Relaxed structures from a DFT study of interstitial N in PbSe (Fm-3m)

They can include metastable forms and reference structures, such as a clean host or a free molecule. Learned potentials proposed many of the starting structures, and made any amorphous part.

A periodic cell (NPb27Se27, charge -3), relaxed in r2SCAN+rVV10:
55
Lattice="9.2109 0 -9.2109 0 9.2109 -9.2109 9.2109 9.2109 0" pbc="T T T"
Se 12.06 12.079 -15.575
Se 15.573 15.58 -15.582
Se 9.223 9.202 -15.355
Pb 15.141 12.546 -15.127
Pb 12.51 15.108 -15.118
N 13.818 13.808 -13.806
Pb 12.495 12.546 -12.483
Pb 15.134 15.099 -12.492
Se 9.222 6.134 -12.281
Se 6.12 9.211 -12.303
Pb 9.204 9.205 -12.292
Se 12.265 9.228 -12.271
Se 9.172 12.257 -12.283
Pb 12.25 6.184 -12.248
Pb 6.175 12.244 -12.249
Se 15.58 12.071 -12.055
Se 12.045 15.583 -12.056
Se 6.143 12.255 -9.252
Se 9.21 3.046 -9.213
Se 6.142 6.133 -9.199
Pb 9.212 6.129 -9.21
Se 12.268 6.138 -9.226
Se 3.072 9.202 -9.202
Pb 6.133 9.204 -9.22
Se 9.209 9.191 -9.217
Pb 12.289 9.208 -9.205
Se 15.348 9.199 -9.224
Pb 9.214 12.273 -9.207
Se 12.282 12.261 -9.169
Se 9.209 15.331 -9.216
Pb 9.21 18.411 -9.213
Pb 6.143 3.07 -9.148
Pb 3.08 6.134 -9.136
Se 9.195 6.137 -6.153
Pb 6.176 6.183 -6.171
Se 6.156 9.223 -6.161
Pb 12.253 12.245 -6.172
Pb 6.128 0.075 -6.132
Se 6.132 3.096 -6.133
Pb 9.153 3.075 -6.14
Pb 0.076 6.132 -6.132
Se 3.092 6.132 -6.124
Pb 3.09 9.162 -6.124
Pb 9.219 9.208 -6.134
Se 12.3 9.222 -6.125
Se 9.255 12.259 -6.146
Pb 3.083 0.075 -3.08
Pb 0.062 3.072 -3.071
Se 3.08 3.096 -3.082
Se 6.112 6.132 -3.1
Pb 9.132 6.132 -3.079
Pb 6.122 9.154 -3.089
Se 9.199 9.199 -3.076
Pb 3.074 3.071 -0.058
Pb 6.133 6.131 -0.077

A periodic cell (NPb27Se27, charge -1), relaxed in r2SCAN+rVV10 with forces of up to 0.14 eV/Å left:
55
Lattice="9.2109 0 -9.2109 0 9.2109 -9.2109 9.2109 9.2109 0" pbc="T T T"
Pb 12.359 12.366 -18.363
N 12.936 12.903 -16.141
Pb 15.159 12.375 -15.549
Pb 12.296 15.105 -15.489
Se 9.215 9.143 -15.261
Se 15.418 15.401 -15.329
Se 11.916 11.893 -14.936
Pb 15.25 9.243 -12.376
Pb 15.298 15.358 -12.353
Pb 9.157 9.204 -12.322
Se 15.347 12.319 -12.258
Pb 18.364 12.262 -12.311
Se 9.235 6.14 -12.209
Se 6.171 9.228 -12.249
Se 12.296 9.199 -12.181
Se 9.206 12.272 -12.177
Se 12.332 15.359 -12.194
Pb 12.263 12.308 -12.078
Pb 6.108 9.233 -9.285
Se 6.295 12.335 -9.261
Pb 15.359 12.299 -9.272
Pb 9.197 0.034 -9.228
Pb 9.189 6.132 -9.242
Se 6.223 6.184 -9.196
Se 12.373 6.262 -9.209
Pb 12.238 9.233 -9.216
Se 15.438 9.243 -9.192
Pb 9.217 12.282 -9.219
Pb 12.263 15.371 -9.24
Se 9.322 3.108 -9.078
Se 9.275 9.219 -9.124
Se 3.154 9.257 -9.127
Se 12.381 12.337 -9.076
Se 9.289 15.388 -9.149
Pb 6.091 6.136 -6.208
Pb 3.017 8.998 -6.205
Pb 9.133 9.175 -6.164
Pb 15.246 9.207 -6.207
Pb 9.165 15.302 -6.174
Se 6.036 3.057 -6.123
Pb 9.023 3.051 -6.145
Se 3.105 6.007 -6.071
Se 9.21 6.104 -6.087
Se 12.31 9.103 -6.065
Se 6.145 9.196 -6.128
Pb 12.194 12.161 -6.087
Se 9.189 12.24 -6.047
Se 3.068 3.059 -3.08
Pb 6.06 3.069 -3.145
Pb 3.004 6.108 -3.119
Pb 9.169 6.107 -3.125
Pb 12.207 9.187 -3.134
Se 6.181 6.175 -3.044
Se 9.228 9.202 -2.993
Pb 6.139 6.191 -0.091

A periodic cell (NPb27Se27, charge +1), relaxed in r2SCAN+rVV10 with forces of up to 0.24 eV/Å left:
55
Lattice="9.2109 0 -9.2109 0 9.2109 -9.2109 9.2109 9.2109 0" pbc="T T T"
N 12.823 11.58 -15.978
Se 9.276 9.279 -15.404
Se 15.259 15.335 -15.375
Pb 9.208 6.165 -15.34
Pb 6.228 9.199 -15.312
Se 11.897 12.74 -14.911
Se 12.276 9.329 -12.39
Pb 6.181 6.112 -12.251
Se 9.185 6.161 -12.329
Se 6.119 9.212 -12.311
Pb 9.259 9.237 -12.282
Pb 6.165 12.279 -12.281
Se 9.174 12.307 -12.284
Se 15.302 12.259 -12.296
Pb 9.236 15.363 -12.273
Se 12.229 15.406 -12.302
Pb 12.321 6.173 -12.184
Pb 3.123 9.226 -12.221
Pb 12.339 12.316 -12.002
Se 3.061 9.141 -9.264
Se 9.222 9.202 -9.256
Se 6.164 12.232 -9.262
Se 9.218 3.044 -9.212
Pb 3.102 6.114 -9.174
Se 6.113 6.097 -9.234
Pb 9.24 6.113 -9.185
Se 12.253 6.093 -9.151
Pb 6.226 9.153 -9.218
Pb 12.313 9.175 -9.219
Se 15.324 9.178 -9.217
Pb 15.366 12.241 -9.22
Pb 9.195 12.275 -9.213
Pb 6.191 15.313 -9.182
Se 9.194 15.332 -9.242
Pb 9.225 18.406 -9.226
Pb 3.128 12.141 -9.13
Se 12.277 12.264 -9.063
Pb 8.978 3.106 -6.19
Se 9.155 6.181 -6.168
Se 6.158 9.141 -6.172
Pb 3.167 9.287 -6.2
Se 12.285 9.34 -6.195
Pb 5.995 12.14 -6.23
Se 5.988 3.068 -6.145
Pb 2.986 3.172 -6.054
Pb 6.171 6.116 -6.097
Se 2.997 6.179 -6.13
Pb 12.369 6.423 -6.122
Pb 9.21 9.236 -6.138
Se 9.15 12.295 -6.141
Pb 0.006 3.097 -3.095
Se 6.087 6.137 -3.082
Se 9.207 9.249 -3.118
Se 3.019 3.102 -3.049
Pb 6.21 9.205 -3.019

A periodic cell (NPb27Se27, charge +1, atomic moments summing to 1.4 μB), relaxed in r2SCAN+rVV10 with forces of up to 0.25 eV/Å left:
55
Lattice="9.2109 0 -9.2109 0 9.2109 -9.2109 9.2109 9.2109 0" pbc="T T T"
N 12.911 11.657 -15.973
Se 9.205 9.254 -15.399
Se 15.264 15.293 -15.39
Pb 9.236 6.165 -15.32
Pb 6.19 9.182 -15.321
Se 11.865 12.692 -14.944
Pb 6.188 6.132 -12.255
Se 9.189 6.147 -12.326
Se 6.112 9.2 -12.319
Pb 9.258 9.235 -12.27
Se 12.267 9.287 -12.334
Pb 6.173 12.282 -12.265
Se 9.181 12.294 -12.312
Se 15.298 12.262 -12.314
Pb 9.26 15.35 -12.26
Se 12.253 15.402 -12.294
Pb 12.323 6.168 -12.208
Pb 3.109 9.228 -12.228
Pb 12.348 12.283 -12.004
Se 6.131 12.251 -9.251
Se 9.18 3.046 -9.215
Pb 6.177 3.051 -9.228
Pb 3.105 6.138 -9.16
Se 6.102 6.103 -9.245
Pb 9.254 6.131 -9.174
Se 12.253 6.089 -9.177
Se 3.037 9.158 -9.247
Pb 6.213 9.157 -9.22
Se 9.191 9.201 -9.249
Pb 12.306 9.18 -9.201
Se 15.309 9.196 -9.233
Pb 9.219 12.276 -9.211
Pb 6.19 15.346 -9.189
Se 9.181 15.332 -9.242
Pb 9.231 18.397 -9.211
Pb 3.161 12.194 -9.148
Se 12.239 12.247 -9.089
Se 6 3.032 -6.167
Pb 8.932 3.059 -6.185
Se 3.013 6.199 -6.152
Se 9.156 6.16 -6.174
Se 6.138 9.151 -6.179
Pb 3.177 9.283 -6.174
Se 12.246 9.347 -6.177
Pb 6.109 12.204 -6.186
Se 9.158 12.293 -6.166
Pb 3.005 3.176 -6.052
Pb 6.173 6.144 -6.106
Pb 12.345 6.424 -6.109
Pb 9.22 9.225 -6.12
Pb 0.032 3.087 -3.071
Se 6.098 6.129 -3.103
Se 9.193 9.225 -3.114
Se 3.04 3.109 -3.044
Pb 6.197 9.197 -3.031

A periodic cell (NPb27Se27, charge +3), relaxed in r2SCAN+rVV10 with forces of up to 0.15 eV/Å left:
55
Lattice="9.2109 0 -9.2109 0 9.2109 -9.2109 9.2109 9.2109 0" pbc="T T T"
N 12.76 11.615 -15.874
Se 9.252 9.301 -15.427
Se 15.247 15.289 -15.377
Pb 9.237 6.175 -15.332
Pb 6.223 9.164 -15.311
Se 11.77 12.667 -14.86
Se 9.233 6.108 -12.369
Se 12.274 9.359 -12.4
Se 9.226 12.303 -12.385
Se 6.114 9.221 -12.322
Pb 9.269 9.244 -12.286
Se 15.34 12.275 -12.276
Pb 9.288 15.376 -12.253
Se 12.285 15.408 -12.315
Pb 6.233 6.163 -12.226
Pb 12.357 6.182 -12.168
Pb 3.129 9.222 -12.198
Pb 6.207 12.293 -12.228
Pb 12.421 12.279 -11.987
Se 9.152 3.046 -9.257
Se 9.184 9.216 -9.273
Se 9.172 15.317 -9.263
Pb 6.164 3.064 -9.204
Se 6.076 6.1 -9.238
Se 12.232 6.071 -9.157
Pb 3.105 6.154 -9.178
Pb 9.245 6.152 -9.188
Pb 12.297 9.144 -9.212
Se 3.024 9.186 -9.245
Pb 6.211 9.157 -9.204
Se 15.283 9.214 -9.22
Se 6.058 12.24 -9.21
Pb 9.175 12.273 -9.236
Pb 6.183 15.335 -9.17
Pb 9.214 18.374 -9.239
Pb 3.119 12.187 -9.104
Se 12.203 12.241 -9.124
Pb 8.899 3.055 -6.232
Se 3.024 6.148 -6.16
Se 9.176 6.136 -6.204
Pb 3.173 9.234 -6.171
Se 6.131 9.171 -6.174
Se 12.27 9.33 -6.201
Se 9.157 12.3 -6.193
Se 6.006 3.034 -6.128
Pb 3.003 3.165 -6.052
Pb 6.208 6.158 -6.101
Pb 12.353 6.415 -6.086
Pb 9.204 9.213 -6.14
Pb 6.092 12.207 -6.146
Se 9.209 9.247 -3.155
Pb 0.061 3.083 -3.084
Se 3.061 3.133 -3.077
Se 6.122 6.123 -3.111
Pb 6.227 9.186 -3.005

A periodic cell (NPb27Se27, charge -2, atomic moments summing to 0.7 μB), relaxed in r2SCAN+rVV10 with forces of up to 0.18 eV/Å left:
55
Lattice="9.2109 0 -9.2109 0 9.2109 -9.2109 9.2109 9.2109 0" pbc="T T T"
Se 15.557 15.574 -15.569
Se 12.131 12.087 -15.497
Se 9.236 9.208 -15.357
Pb 15.2 12.495 -15.188
Pb 12.511 15.182 -15.119
N 13.837 13.753 -13.797
Pb 15.151 15.19 -12.484
Pb 12.443 12.496 -12.436
Se 9.173 6.131 -12.291
Se 6.1 9.175 -12.323
Pb 9.202 9.211 -12.295
Se 12.261 9.235 -12.266
Pb 6.163 12.233 -12.26
Se 9.145 12.265 -12.289
Pb 12.24 6.183 -12.236
Se 15.5 12.08 -12.137
Se 12.064 15.575 -12.078
Se 6.133 12.265 -9.281
Se 9.209 3.043 -9.214
Pb 6.148 3.069 -9.172
Se 6.132 6.133 -9.25
Pb 9.216 6.129 -9.207
Se 12.278 6.136 -9.181
Se 3.067 9.21 -9.187
Pb 6.127 9.212 -9.219
Se 9.208 9.197 -9.215
Pb 12.296 9.21 -9.2
Se 15.35 9.208 -9.242
Pb 9.213 12.287 -9.21
Se 9.206 15.339 -9.217
Pb 9.212 18.408 -9.212
Pb 3.079 6.141 -9.13
Se 12.282 12.27 -9.147
Pb 6.157 0.087 -6.161
Se 6.16 3.119 -6.17
Pb 6.186 6.181 -6.183
Se 6.156 9.231 -6.162
Pb 12.259 12.227 -6.165
Pb 9.178 3.064 -6.146
Pb 0.081 6.138 -6.135
Se 3.111 6.102 -6.101
Se 9.241 6.133 -6.145
Pb 3.093 9.147 -6.119
Pb 9.222 9.209 -6.125
Se 12.319 9.172 -6.103
Se 9.274 12.268 -6.142
Pb 3.055 0.086 -3.05
Pb 0.042 3.068 -3.064
Se 6.09 6.103 -3.122
Pb 9.132 6.139 -3.073
Pb 6.117 9.142 -3.093
Se 9.181 9.208 -3.072
Se 3.044 3.121 -3.048
Pb 6.139 6.141 -0.08
Pb 3.066 3.064 -0.031

A periodic cell (NPb27Se27, atomic moments summing to 0.7 μB), relaxed in r2SCAN+rVV10 with forces of up to 0.22 eV/Å left:
55
Lattice="9.2109 0 -9.2109 0 9.2109 -9.2109 9.2109 9.2109 0" pbc="T T T"
N 12.876 12.928 -16.054
Pb 15.186 12.399 -15.506
Pb 12.304 15.216 -15.505
Se 9.233 9.138 -15.277
Se 15.423 15.411 -15.319
Se 11.916 11.833 -14.921
Pb 15.263 9.235 -12.354
Pb 9.153 9.199 -12.322
Se 12.331 15.329 -12.268
Pb 15.318 15.355 -12.328
Se 9.25 6.128 -12.234
Se 6.17 9.229 -12.24
Se 12.297 9.197 -12.206
Se 9.225 12.269 -12.196
Se 15.36 12.316 -12.239
Pb 12.289 12.279 -12.029
Pb 9.169 6.137 -9.253
Pb 6.105 9.228 -9.272
Pb 12.258 15.371 -9.287
Pb 12.333 3.181 -9.158
Se 6.2 6.182 -9.172
Se 12.371 6.244 -9.231
Pb 12.226 9.232 -9.248
Se 15.418 9.25 -9.175
Pb 18.382 9.231 -9.249
Se 6.254 12.332 -9.235
Pb 9.199 12.285 -9.225
Pb 15.346 12.311 -9.249
Se 9.288 15.382 -9.167
Se 9.307 3.103 -9.112
Se 9.264 9.226 -9.14
Se 3.134 9.267 -9.123
Se 12.362 12.323 -9.058
Pb 8.995 3.037 -6.168
Pb 6.123 6.142 -6.187
Pb 3.019 8.938 -6.238
Pb 9.113 9.18 -6.181
Pb 15.278 9.222 -6.2
Pb 9.154 15.302 -6.186
Se 6.036 3.06 -6.101
Se 3.145 6.011 -6.116
Se 9.297 6.077 -6.104
Se 12.303 9.136 -6.068
Se 6.115 9.211 -6.106
Se 9.191 12.246 -6.06
Pb 12.192 12.167 -6.074
Pb 6.082 3.075 -3.122
Pb 3.015 6.111 -3.116
Pb 9.17 6.105 -3.126
Pb 12.212 9.182 -3.116
Pb 9.165 12.255 -3.1
Se 3.068 3.075 -3.04
Se 6.182 6.17 -3.05
Se 9.243 9.197 -3.01
Pb 6.156 6.187 -0.088

A periodic cell (NPb27Se27, charge +2, atomic moments summing to 0.7 μB), relaxed in r2SCAN+rVV10 with forces of up to 0.38 eV/Å left:
55
Lattice="9.2109 0 -9.2109 0 9.2109 -9.2109 9.2109 9.2109 0" pbc="T T T"
N 12.818 11.617 -15.914
Se 9.265 9.291 -15.408
Se 15.255 15.301 -15.37
Pb 9.211 6.175 -15.34
Pb 6.222 9.191 -15.312
Se 11.83 12.72 -14.905
Se 12.282 9.326 -12.385
Se 9.219 6.141 -12.343
Se 6.125 9.218 -12.312
Pb 9.259 9.23 -12.284
Pb 6.182 12.288 -12.255
Se 9.21 12.301 -12.331
Se 15.324 12.266 -12.293
Pb 9.253 15.364 -12.266
Se 12.264 15.394 -12.312
Pb 6.202 6.141 -12.241
Pb 12.339 6.178 -12.186
Pb 3.12 9.216 -12.21
Pb 12.371 12.299 -11.992
Se 9.2 9.21 -9.256
Se 9.179 3.044 -9.23
Pb 3.095 6.131 -9.191
Se 6.097 6.1 -9.229
Pb 9.232 6.133 -9.195
Se 3.039 9.156 -9.241
Pb 6.206 9.156 -9.216
Pb 12.295 9.167 -9.223
Se 15.303 9.201 -9.21
Se 6.117 12.245 -9.235
Pb 9.191 12.272 -9.231
Pb 15.37 12.258 -9.218
Pb 6.182 15.328 -9.187
Se 9.188 15.324 -9.248
Pb 9.211 18.383 -9.237
Se 12.244 6.079 -9.149
Pb 3.131 12.166 -9.135
Se 12.231 12.255 -9.081
Pb 8.915 3.077 -6.216
Se 9.178 6.158 -6.179
Se 6.144 9.154 -6.166
Pb 3.17 9.254 -6.187
Se 12.28 9.34 -6.186
Pb 6.075 12.176 -6.189
Se 9.155 12.298 -6.167
Se 5.985 3.05 -6.138
Pb 2.993 3.167 -6.058
Pb 6.191 6.142 -6.104
Se 3.012 6.163 -6.137
Pb 12.357 6.43 -6.122
Pb 9.205 9.219 -6.135
Pb 0.036 3.092 -3.089
Se 3.054 3.105 -3.056
Se 6.113 6.129 -3.096
Se 9.215 9.247 -3.126
Pb 6.212 9.195 -3.015

A periodic cell (NPb27Se27, charge +2, atomic moments summing to 0.7 μB), relaxed in r2SCAN+rVV10 with forces of up to 0.28 eV/Å left:
55
Lattice="9.2109 0 -9.2109 0 9.2109 -9.2109 9.2109 9.2109 0" pbc="T T T"
Pb 9.222 6.165 -15.351
Se 12.212 12.301 -15.366
Pb 15.287 12.433 -15.403
Se 15.342 15.445 -15.424
Se 9.191 9.233 -15.32
Pb 9.23 12.285 -15.319
N 15.138 13.057 -13.057
Pb 15.317 15.379 -12.412
Se 9.159 6.069 -12.266
Se 6.168 9.216 -12.295
Pb 9.241 9.156 -12.264
Se 12.332 9.194 -12.325
Se 9.258 12.236 -12.264
Pb 12.211 12.284 -12.341
Pb 9.263 15.335 -12.261
Se 12.309 15.34 -12.332
Pb 6.196 12.189 -12.215
Se 15.501 11.832 -11.834
Se 6.175 6.079 -9.328
Se 12.33 6.136 -9.269
Se 3.128 9.218 -9.257
Pb 12.314 9.232 -9.257
Se 15.398 9.262 -9.282
Se 6.215 12.301 -9.276
Se 12.363 12.294 -9.255
Se 9.291 3.084 -9.189
Pb 9.278 6.167 -9.189
Pb 15.39 6.2 -9.226
Pb 0.051 9.21 -9.194
Pb 6.183 9.224 -9.211
Se 9.233 9.229 -9.198
Pb 3.126 12.283 -9.208
Se 9.23 15.351 -9.201
Pb 12.293 15.363 -9.249
Pb 9.288 12.294 -9.114
Pb 6.246 3.142 -8.892
Se 3.083 6.148 -6.18
Pb 6.114 6.22 -6.229
Pb 12.218 6.184 -6.224
Pb 3.026 9.212 -6.206
Se 12.286 9.234 -6.169
Pb 15.331 9.243 -6.231
Pb 12.241 12.289 -6.195
Se 9.179 6.146 -6.122
Pb 9.205 9.224 -6.133
Se 6.131 9.327 -6.094
Se 9.139 12.3 -6.075
Se 6.061 3.144 -5.996
Pb 6.104 8.892 -3.177
Se 3.107 3.049 -3.081
Se 6.147 5.999 -3.133
Pb 3.006 6.12 -3.128
Pb 12.245 9.179 -3.112
Pb 0.18 3.028 -2.998
Se 9.201 9.163 -3.048

A periodic cell (NPb27Se27, charge +1, atomic moments summing to 1.4 μB), relaxed in r2SCAN+rVV10 with forces of up to 0.36 eV/Å left:
55
Lattice="9.2109 0 -9.2109 0 9.2109 -9.2109 9.2109 9.2109 0" pbc="T T T"
Se 9.222 9.115 -15.279
Se 12.287 12.276 -15.306
Pb 12.267 15.335 -15.345
Se 15.313 15.332 -15.334
N 8.905 5.391 -13.071
Pb 9.129 9.519 -12.388
Se 6.202 9.232 -12.266
Pb 15.285 9.234 -12.337
Pb 12.268 12.31 -12.306
Se 15.383 12.29 -12.269
Se 9.24 12.426 -12.276
Pb 15.283 15.332 -12.344
Se 12.316 9.265 -12.235
Se 12.358 15.394 -12.233
Se 9.423 6.574 -11.848
Pb 6.11 9.184 -9.277
Pb 9.183 12.253 -9.251
Pb 15.31 12.257 -9.259
Se 9.282 15.351 -9.255
Se 9.255 3.107 -9.217
Pb 3.081 6.138 -9.172
Se 6.217 6.128 -9.2
Se 12.353 6.144 -9.166
Se 3.126 9.208 -9.16
Se 9.264 9.194 -9.211
Pb 12.245 9.213 -9.248
Se 15.416 9.201 -9.195
Se 6.192 12.275 -9.204
Se 12.323 12.296 -9.166
Pb 6.138 15.337 -9.212
Pb 9.212 6.081 -8.906
Pb 9.154 3.007 -6.217
Pb 6.074 6.11 -6.184
Pb 3.009 9.175 -6.172
Pb 9.153 9.168 -6.221
Pb 15.273 9.182 -6.217
Pb 6.056 12.23 -6.224
Se 9.225 12.18 -6.164
Pb 12.237 12.254 -6.18
Pb 9.128 15.223 -6.202
Se 6.169 3.055 -6.117
Se 3.032 6.13 -6.064
Se 6.167 9.194 -6.119
Se 12.299 9.203 -6.081
Se 9.181 6.071 -6
Pb 9.147 12.272 -3.201
Pb 6.058 3.081 -3.127
Pb 12.253 9.254 -3.101
Se 3.071 3.146 -3.03
Pb 3.264 6.186 -3.047
Se 6.2 6.168 -3.041
Pb 9.24 6.23 -3.014
Se 9.254 9.223 -3.039
Pb 3.053 3.061 -0.032
Pb 9.183 9.208 -0.044

A periodic cell (NPb27Se27, charge -1), relaxed in r2SCAN+rVV10:
55
Lattice="9.2109 0 -9.2109 0 9.2109 -9.2109 9.2109 9.2109 0" pbc="T T T"
Pb 12.215 9.236 -15.42
Se 12.212 12.346 -15.436
Pb 18.349 15.367 -15.415
Se 15.374 15.454 -15.358
Se 9.243 9.24 -15.331
Pb 15.208 12.351 -15.264
N 14.562 12.821 -13.052
Pb 12.356 12.355 -12.424
Pb 15.201 15.046 -12.427
Se 9.297 6.14 -12.289
Pb 9.14 9.199 -12.349
Se 12.354 9.266 -12.26
Se 9.188 12.266 -12.286
Se 12.276 15.464 -12.268
Se 6.193 9.123 -12.233
Pb 6.19 12.196 -12.237
Se 15.773 11.997 -11.883
Pb 9.101 6.111 -9.316
Pb 6.072 9.197 -9.282
Pb 12.222 9.243 -9.304
Pb 9.161 12.261 -9.267
Pb 12.219 15.365 -9.289
Se 9.217 3.057 -9.201
Se 12.269 6.178 -9.196
Se 3.09 9.237 -9.185
Se 9.241 9.206 -9.185
Se 6.131 12.264 -9.229
Se 12.287 12.318 -9.202
Se 9.224 15.349 -9.2
Se 6.137 6.134 -9.134
Se 15.374 9.181 -9.132
Pb 6.062 3.068 -9.012
Pb 9.156 3.083 -6.186
Pb 6.075 6.16 -6.171
Se 9.233 6.176 -6.155
Pb 12.194 6.189 -6.23
Pb 9.117 9.241 -6.195
Pb 15.279 9.233 -6.15
Pb 12.221 12.313 -6.21
Se 3.089 6.196 -6.135
Se 6.165 9.248 -6.068
Se 12.303 9.264 -6.128
Se 9.235 12.317 -6.133
Se 6.164 3.124 -6.031
Pb 0.22 3.083 -3.157
Se 3.201 3.131 -3.073
Pb 9.16 6.111 -3.143
Pb 3.048 6.169 -3.141
Pb 6.096 9.085 -3.115
Pb 12.274 9.234 -3.146
Se 6.198 6.097 -3.025
Se 9.293 9.186 -3.045
Pb 3.034 3.081 -0.06
Pb 6.068 6.101 -0.056
Pb 9.12 9.207 -0.088

A periodic cell (NPb27Se27, charge -3), relaxed in r2SCAN+rVV10 with forces of up to 0.18 eV/Å left:
55
Lattice="9.2109 0 -9.2109 0 9.2109 -9.2109 9.2109 9.2109 0" pbc="T T T"
Se 9.25 9.225 -15.297
Pb 9.166 12.261 -15.277
Se 12.325 12.256 -15.316
Pb 12.238 15.312 -15.326
Se 15.361 15.358 -15.344
Se 8.985 6.411 -12.503
Se 12.335 9.184 -12.264
Pb 15.286 9.183 -12.315
Pb 9.167 9.259 -12.321
Pb 12.287 12.215 -12.338
Pb 6.204 12.272 -12.325
Se 12.285 15.32 -12.272
Pb 15.265 15.341 -12.316
Pb 9.293 3.265 -12.194
Se 6.194 9.241 -12.245
Se 9.3 12.341 -12.186
Se 15.37 12.313 -12.234
Pb 11.982 5.808 -12.109
N 10.637 4.522 -10.84
Pb 11.954 3.246 -9.53
Pb 9.369 5.811 -9.495
Pb 6.066 9.176 -9.276
Pb 12.199 9.21 -9.284
Pb 15.252 12.267 -9.257
Pb 6.159 15.315 -9.252
Pb 9.164 18.315 -9.257
Se 6.097 6.133 -9.19
Se 3.083 9.143 -9.194
Se 9.226 9.173 -9.158
Se 15.367 9.19 -9.178
Pb 9.15 12.209 -9.2
Se 12.296 12.244 -9.198
Se 6.172 12.252 -9.166
Se 9.215 15.306 -9.201
Pb 12.281 15.34 -9.21
Se 12.475 6.278 -9.011
Se 9.011 2.822 -8.903
Se 3.087 6.135 -6.178
Pb 6.093 6.11 -6.179
Pb 3.006 9.178 -6.207
Pb 9.168 9.177 -6.198
Pb 15.286 9.187 -6.204
Pb 6.075 12.269 -6.2
Pb 12.23 12.26 -6.23
Pb 9.173 15.33 -6.22
Se 6.182 3.076 -6.103
Se 9.227 6.165 -6.09
Se 6.174 9.213 -6.1
Se 12.313 9.183 -6.12
Se 9.254 12.306 -6.12
Se 3.373 2.829 -3.263
Pb 9.159 6.169 -3.112
Pb 12.226 9.116 -3.11
Se 6.18 6.176 -3.05
Se 9.276 9.255 -3.001

A periodic cell (NPb27Se27, charge -1), relaxed in r2SCAN+rVV10:
55
Lattice="9.2109 0 -9.2109 0 9.2109 -9.2109 9.2109 9.2109 0" pbc="T T T"
Pb 12.329 12.338 -18.402
Se 9.191 9.19 -15.384
Pb 9.246 12.287 -15.35
Se 12.217 12.317 -15.41
Se 15.321 15.288 -15.388
Pb 12.361 15.421 -15.351
Pb 9.255 6.19 -15.333
Pb 6.144 9.237 -15.164
Se 12.199 9.271 -12.396
Se 9.186 12.315 -12.37
Se 15.3 12.389 -12.391
Se 12.239 15.42 -12.352
Pb 9.257 3.123 -12.254
Se 9.181 6.17 -12.341
Pb 12.341 6.205 -12.253
Pb 9.224 9.253 -12.26
Pb 6.194 12.335 -12.252
Pb 12.317 12.388 -12.281
Pb 6.196 6.199 -12.202
Se 6.13 9.256 -12.189
Pb 15.252 9.379 -12.161
Pb 9.239 15.425 -12.229
N 14.602 9.904 -9.972
Se 9.215 3.043 -9.307
Se 6.106 6.058 -9.262
Se 12.266 6.187 -9.276
Se 9.198 9.182 -9.266
Se 3.192 9.262 -9.258
Pb 12.412 9.379 -9.339
Se 6.102 12.201 -9.271
Se 12.195 12.395 -9.288
Se 9.194 15.302 -9.262
Pb 3.169 6.205 -9.187
Pb 9.273 6.174 -9.182
Pb 0.223 9.255 -9.238
Pb 15.34 12.086 -9.245
Pb 9.236 12.286 -9.175
Pb 6.177 15.227 -9.19
Pb 6.226 9.148 -9.143
Se 15.751 8.93 -8.847
Se 6.068 3.03 -6.153
Se 9.177 6.125 -6.194
Se 3.034 6.171 -6.191
Se 6.104 9.175 -6.167
Se 12.263 9.24 -6.178
Pb 3.123 9.256 -6.165
Se 9.168 12.257 -6.199
Pb 3.125 3.118 -6.126
Pb 6.197 6.166 -6.1
Pb 9.275 9.225 -6.114
Pb 6.202 12.278 -6.135
Se 3.026 3.139 -3.15
Pb 3.087 0.082 -3.084
Se 6.103 6.182 -3.102
Se 9.206 9.245 -3.112

A periodic cell (NPb27Se27, charge -3), relaxed in r2SCAN+rVV10 with forces of up to 0.14 eV/Å left:
55
Lattice="9.2109 0 -9.2109 0 9.2109 -9.2109 9.2109 9.2109 0" pbc="T T T"
Se 15.536 15.577 -15.688
Se 12.079 12.134 -15.554
Se 9.185 9.215 -15.402
Pb 15.169 12.604 -15.079
Pb 12.605 15.18 -15.031
N 13.917 13.902 -13.718
Pb 12.556 12.604 -12.466
Se 6.058 9.129 -12.363
Pb 15.271 15.134 -12.364
Se 9.189 6.08 -12.347
Pb 9.266 9.213 -12.252
Se 12.218 9.224 -12.308
Pb 6.174 12.221 -12.251
Se 9.143 12.222 -12.313
Pb 12.264 6.189 -12.231
Pb 3.114 9.284 -12.243
Se 15.551 11.982 -12.081
Se 11.943 15.572 -12.098
Se 12.219 6.142 -9.251
Se 9.158 9.178 -9.261
Se 15.3 9.162 -9.285
Se 6.107 12.222 -9.279
Se 9.156 15.314 -9.264
Se 9.184 3.029 -9.234
Se 6.074 6.081 -9.233
Pb 9.269 6.125 -9.155
Pb 0.055 9.205 -9.159
Se 3.02 9.215 -9.234
Pb 6.173 9.212 -9.158
Pb 12.336 9.224 -9.154
Pb 9.247 12.28 -9.179
Se 12.247 12.269 -9.188
Pb 6.165 3.053 -9.138
Pb 3.108 6.139 -9.13
Se 6.119 3.085 -6.166
Se 9.171 6.142 -6.202
Se 3.038 6.173 -6.174
Pb 6.194 6.189 -6.16
Se 6.114 9.224 -6.204
Se 12.251 9.266 -6.17
Se 9.233 12.269 -6.174
Pb 12.265 12.281 -6.158
Pb 6.178 0.076 -6.102
Pb 9.183 3.088 -6.104
Pb 0.083 6.138 -6.105
Pb 3.144 9.205 -6.07
Pb 9.271 9.224 -6.087
Se 6.029 6.043 -3.182
Se 3.044 3.083 -3.093
Se 9.135 9.161 -3.119
Pb 0.075 3.054 -3.048
Pb 9.123 6.126 -3.036
Pb 6.168 9.121 -3.044
Pb 6.177 6.128 -0.089
Pb 3.109 3.087 -0.03
